Simulation summary

ZnSi2N2 (No. 36) | r2SCAN | mean atomic volume 17 Å^3/atom
Li2B5C2N3 (C2221) | r2SCAN | ρ 2.05 g/cm^3 | E_compound − E_competing phases 60 meV atom⁻¹ | atomization energy per atom 6.16 eV atom⁻¹
CsRbPdGe2 (P-1), (011) surface | PBEsol | surface energy γ 0.2 J m-2
perovskite ZnGeO3 (No. 62) | r2SCAN | ρ 6.67 g/cm^3 | E_compound − E_competing phases 100 meV atom⁻¹ | atomization energy per atom 4.45 eV atom⁻¹
TaVO4 (No. 18), (111) surface | r2SCAN+rVV10 | surface energy γ 1.5 J m-2
Tl2GeO3 (Cmc21), interstitial H | the study of a defect in DD-RSH-CAM (with r2SCAN+rVV10's lattice and size correction) | DD-RSH-CAM donor ionization energy of interstitial hydrogen (level below EC) 0.33 eV | DD-RSH-CAM acceptor ionisation energy of the defect, measured from the valence band edge 3.66 eV | min(ET − EV, EC − ET) for the deepest defect level in DD-RSH-CAM 0.33 eV | H⁺ interstitial formation energy for EF at the top of the valence band (DD-RSH-CAM, chemical potential set by H2 gas) -2.12 eV
K7Mo3O13 (P-1) | r2SCAN+U | formation energy per atom -2.1 eV atom⁻¹
Be(NO3)2 (No. 122) | r2SCAN+rVV10 | formation energy per atom -0.8 eV atom⁻¹
HgIn4Se3 (No. 31) | HSE06 | calculated lowest direct bandgap 0.26 eV | calculated band gap including spin-orbit coupling 0.16 eV
CuBe2AlTe4 (No. 121) | r2SCAN+rVV10 | formation energy per atom -0.4 eV atom⁻¹
Ca8HgGe15O40 (No. 8) | r2SCANh | calculated band gap including spin-orbit coupling 2.47 eV | ρ 5.34 g/cm^3 | E_compound − E_competing phases 27 meV atom⁻¹
BaAc4NiS4 (No. 63) | PBEsol | formation energy per atom -1.7 eV atom⁻¹
antiperovskite Ca3BiN | r2SCAN | mean atomic volume 23 Å^3/atom; vs measured: volume = 23.36 Å³/atom (diffraction)
Ga3AsS3 (No. 17) | r2SCAN+rVV10 | ρ 4.16 g/cm^3 | E_compound − E_competing phases 36 meV atom⁻¹ | atomization energy per atom 3.73 eV atom⁻¹
MgO (No. 194) | r2SCAN | G-modulus 125 GPa | Young's modulus E 300 GPa; vs measured: MgO (Fm-3m): shear modulus = 132 GPa (ceramic, 298 K, extrapolated to zero porosity); MgO (cubic, Fm-3m): Young's modulus = 320 GPa
RaSiP2 (C2/c) | r2SCANh | calculated Eg 1.6 eV
La7Cu8RhO16 (No. 10) | r2SCANh | calculated Eg 2.8 eV
KPaAs2 (R-3m) | r2SCAN+rVV10 | formation energy per atom -1.0 eV atom⁻¹
Li24NiZn7P4 (P3m1), (0001) surface | r2SCAN (remark: on the first side of (0001), next to Li and Ni) | dissociation barrier of adsorbed N2 (r2SCAN) 0.88 eV
Au2InAl2Sn (No. 115) | BEEF-vdW | formation energy per atom -0.2 eV atom⁻¹
Ba2ZrNbO6 (No. 146) | DD-r2SCANH with spin-orbit coupling | calculated Eg 2.3 eV
La2TeO6 (No. 150) | r2SCAN | net magnetization 0.0 Bohr magnetons per atom
ScH2Br (No. 14) | r2SCAN | G-modulus 12 GPa | Young's modulus E 29 GPa
Mg3Se2I2 (No. 166) | HSE06 | calculated lowest direct bandgap 3.68 eV | calculated band gap including spin-orbit coupling 2.75 eV